We ran r²SCAN on PuZnSrO5 in #15 and found that its E_hull is 79 meV atom⁻¹, its atomization energy per atom is 5.18 eV/atom, its calculated density is 6.50 g/cm^3 and its formation energy with SOC is -2.659 eV/atom.

When Sn5InFe3 in #191 is calculated with r²SCAN, the 5s-projected electron count per Sn site in the occupied bands is 1.5, the occupied Sn 5s band center relative to the Fermi level is -7.33 eV, the 5p-projected electron count per Sn site in the occupied bands is 2.7 and the occupied Sn 5p band center relative to the Fermi level is -3.26 eV.

We ran r²SCAN+U on NiBiTeO6 in #163 and found that its volume dependence of the magnetic moment, ∂ln m/∂ln V is -0.87 and its K is 132 GPa.

We ran r²SCAN on SrRh6GeAs3 in P-6m2 and found that its 4s-projected electron count per As site in the occupied bands is 1.6, its occupied As 4s band center relative to the Fermi level is -12.12 eV, its 4p-projected electron count per As site in the occupied bands is 3.5 and its occupied As 4p band center relative to the Fermi level is -4.63 eV.

We ran r²SCAN on Zn3Pt12V in #123 and found that its mean Bader basin volume V_Bader of V is 8.9 Å3, its mean Bader basin volume V_Bader of Pt is 16.5 Å3 and its mean Bader basin volume V_Bader of Zn is 9.8 Å3.

When Ca3Ir in Pnma is calculated with r²SCAN, the worst-axis resistivity scaling figure of merit ρ_0 × λ is 37.6 ×10⁻¹⁶ Ω m².

Experiment gives Fe3P (I-4) a bulk modulus of 162.4 GPa (tetragonal schreibersite-type, 300 K, single-crystal and powder XRD in diamond anvil cell). We ran r²SCAN on schreibersite (Fe3P) and found that its bulk modulus is 179 GPa.

When Sn6SbTe3S2 in C2/m is calculated with r²SCAN+rVV10, the width of the photon-energy range with hyperbolic dispersion is 0.00 eV and the average interband dielectric loss factor ε″ over the 800–2500 nm band is 32.

We ran r²SCAN on La5Ir2Ge in I4/mcm and found that its spectral reflectance R(λ) at 450 nm is 52 %, its spectral reflectance R(λ) at 550 nm is 53 %, its spectral reflectance R(λ) at 633 nm is 53 % and its spectral reflectance R(λ) at 650 nm is 53 %.

When SnCuMg14 in #187 is calculated with r²SCAN, the electronic DOS at the Fermi energy is 0.38 per eV per atom.

When Ni4SrSbAs2 in #123 is calculated with r²SCAN, the formation energy per atom is -0.45 eV/atom.

We ran r²SCAN+U on Fe2ScO5B in #55 and found that its 3d-projected electron count per Fe site in the occupied bands is 6.2, its iron 3d band centre (filled states only, valence band top at zero) is -3.68 eV, its 3d-projected electron count per Sc site in the occupied bands is 1.2, its scandium 3d band centre (filled states only, valence band top at zero) is -4.88 eV, its 2p-projected electron count per B site in the occupied bands is 1.0 and its boron 2p band centre (filled states only, valence band top at zero) is -6.51 eV.

When LaLiSbH in #129 is calculated with r²SCAN, the magnitude of the La quadrupole coupling constant is 38.4 MHz, the highest zero-field quadrupole resonance frequency of the La nuclei is 8.24 MHz, the electric field gradient (EFG) V_zz at antimony nuclei is 5.79 ×10²¹ V/m², the asymmetry parameter η of the Sb EFG tensor is 0.00, the magnitude of the Sb quadrupole coupling constant is 76.0 MHz and the highest zero-field quadrupole resonance frequency of the Sb nuclei is 22.8 MHz.

We ran r²SCAN on Cu2Sr3O6 in #139 and found that its magnetic moment per atom is 0.00 Bohr magnetons per atom.

We ran r²SCAN on CdHgOSe in #29 and found that its C44 is 9.6 GPa, its C55 is 12.0 GPa and its C66 is 12.3 GPa.

We ran r²SCAN on 189Os Mössbauer spectroscopy of K3OsO6H2 in #11 and found that its Os IS (vs. 189Ir source) is -2.02 mm/s.

We ran r²SCAN on ScGe2 in Cmcm and found that its Im ε_inter at ħω = 3 eV is 16 and its Im ε_inter at ħω = 5 eV is 11.

We ran r²SCAN on Pd6Ca2As2P3 in #139 and found that its magnitude of the As quadrupole coupling constant is 79.2 MHz and its highest zero-field quadrupole resonance frequency of the As nuclei is 39.6 MHz.

When AgCuMg2 in #225 is calculated with r²SCAN, the electronic DOS at the Fermi energy is 0.27 per eV per atom.

We ran r²SCAN+rVV10 shifted to the HSE06 gap on Cs2BrF in #129 and found that its ordinary refractive index at 589 nm is 1.62 and its refractive index at 589 nm for light polarized along c is 1.61.

We ran r²SCAN on CaBa in #129 and found that its C11 is 17.6 GPa, its C12 is 6.2 GPa, its C13 is 9.8 GPa, its C33 is 12.3 GPa, its C44 is 10.7 GPa and its C66 is 10.4 GPa.

We ran r²SCAN on Pt3PdLa3 in #44 and found that its ε_1 at 633 nm is 7.6 and its imaginary part of the dielectric function at 633 nm is 15.

We ran r²SCAN on KAuP2 in C2/c and found that its electron effective mass m_n* (density of states) is 0.48 mₑ, its effective conduction band density of states (300 K) is 8.3e+18 per cm³, its energy separation between the two lowest conduction bands is 1.15 eV, its hole effective mass m_h* is 0.29 mₑ, its hole DOS mass m_dh is 1.8 mₑ and its 300 K effective density of valence-band states N_V is 6.1e+19 per cm³.

When Bi4SnLa2 in #139 is calculated with r²SCAN+rVV10, the nearest-neighbour bond length d(La–Bi) is 3.41 Å and the nearest-neighbour bond length d(Sn–Bi) is 3.41 Å.

When Ag2MgBa in #160 is calculated with r²SCAN, the worst-axis resistivity scaling figure of merit ρ_0 × λ is 33.8 ×10⁻¹⁶ Ω m².

We ran r²SCAN on NbRh in P4/mmm and found that its formation energy per atom is -0.45 eV/atom.

We ran r²SCAN on Co2FeW in #225 and found that its bare Drude plasma energy is 4.32 eV, its ħω of the lowest plasmon is 17.70 eV, its α_s (opaque sample) is 46 %, its daylight transmission at 10 nm thickness is 16 % and its average interband dielectric loss factor ε″ over the 800–2500 nm band is 22.

When IrAg2F8 in #12 is calculated with r²SCAN+rVV10, the magnetic moment per atom is 0.27 Bohr magnetons per atom.

When GaNi8Ca3 in #160 is calculated with r²SCAN, the electric field gradient (EFG) V_zz at gallium nuclei is -0.66 ×10²¹ V/m², the asymmetry parameter η of the Ga EFG tensor is 0.00, the magnitude of the Ga quadrupole coupling constant is 2.72 MHz and the highest zero-field quadrupole resonance frequency of the Ga nuclei is 1.36 MHz.

Experimentally, AgI (phase not stated) has a band gap of 2.8 eV (direct). When AgI in #186 is calculated with r²SCAN with spin–orbit coupling, the r2SCAN band gap with spin-orbit coupling is 1.66 eV.

When Pt4Eu5 in #62 is calculated with r²SCAN, the formation energy per atom is -1.00 eV/atom.

When HgRbICl2 in #59 is calculated with r²SCAN+rVV10, the mean Bader charge on rubidium atoms is 0.86 e, the mean Bader charge on mercury atoms is 0.69 e, the mean Bader charge on iodine atoms is -0.31 e and the mean Bader charge on chlorine atoms is -0.62 e.